With SevenNet-l3i5 (machine-learned potential), we obtain for SnCdH₃F₃ [Pmmm, No. 47] a bulk modulus B0 of 31 GPa. With PBE+U, we obtain for Zn₂Fe₄Rb₂O₇ [P4₂/mnm, No. 136] an atomic volume of 14.5 Å³ per atom. With SevenNet-0 (machine-learned potential), we obtain for BiGaSc₂O₆ [Cm, No. 8] an atomic volume of 12.2 Å³ per atom. Calculations on CuGe2N3 [Cmc21] (-1.6% biaxial strain in the (001) plane) with revPBE+D3(BJ) yield an electronic density of states near the Fermi level (within about 0.4 eV) of 0.040 states/eV per atom. With DFT (r2SCAN), we obtain for Hg5Se2Te3 [Cm] a ⟨d⟩ from the Hg site to its 4 NNs of 2.783 angstrom. With HSE06@PBE, we obtain for Zn₂MgS₂Se [P3m1, No. 156] a calculated minimum direct energy gap of 2.628 eV. With PET-OMat-S (machine-learned potential), we obtain for FeTaO₄ (iron(III) tantalate) [F222, No. 22] a bulk modulus B0 of 167 GPa. With rSCAN, we obtain for TaHf₂ScO₈ [I4̄, No. 82] (biaxially strained by +2% in the (001) plane) a me* of 1.76 mₑ. Measurements on CuInSe2 (I-42d) at ambient pressure find a shear modulus of 21.81 GPa (polycrystal, 295 K, from pulse-echo speeds of sound) and a Young's modulus of 58.94 GPa (polycrystal, 295 K, from pulse-echo speeds of sound). Calculations on CuInSe₂ (copper indium diselenide) [P4̄m2, No. 115] (P = 2 GPa) with DFT-LDA (remark: doubtful: the k-mesh, or the interpolation on it, may be too coarse) yield a G_Hill of 21.84 GPa, a Hill Young's modulus EH of 59.94 GPa, an elastic tensor component C11 of 115.2 GPa, an elastic tensor component C12 of 50.99 GPa, an elastic tensor component C13 of 68.62 GPa and an elastic tensor component C33 of 96.57 GPa. Calculations on Ga₂Mn₆CN [P4/mmm, No. 123] (uniaxial [001] strain of -2.25%) with rSCAN yield a magnetic moment per atom of 1.68 μB/atom. With MACE-MPA-0 (machine-learned potential), we obtain for LaLi₄Rb [P6/mmm, No. 191] (remark: doubtful: it relaxed to a cell whose proportions differ from the given one's by over 8%) a lowest optical-branch frequency at the BZ center (negative for an imaginary mode) of 22.53 1/cm. Calculations on AlB₂N₃ [Cm, No. 8] (biaxially strained by +2.4% in the (001) plane) with DFT-LDA yield a directionally averaged hole effective mass (harmonic mean) of 1.032 mₑ, an E(ε) − E(0) of 20.57 meV atom⁻¹ and a mean in-plane normal stress in the tension-positive convention of 15.95 GPa. Calculations on ordered Ge₀.₅Si₂.₅N₄ [Pm, No. 6] (uniaxial [100] strain of +1%) with DFT (PBE) yield a longest N–X distance (X = first-shell neighbor) of 1.851 angstrom and a strain averaged over the two transverse directions of -0.265 %. With DFT-LDA, we obtain for Al₃Cu₂Ir [Fmm2, No. 42] (P = 3 GPa) an electronic density of states near the Fermi level (within about 0.2 eV) of 0.324 states/eV per atom. Calculations on NaCl-type barium monoxide with DFT-LDA yield an atomic volume of 20.3 Å³ per atom. Calculations on Cd₆S₅Te [P3m1, No. 156] (biaxially strained by -2.25% in the (0001) plane) with MACE-MPA-0 (machine-learned potential) yield an atomic volume of 27.2 Å³ per atom.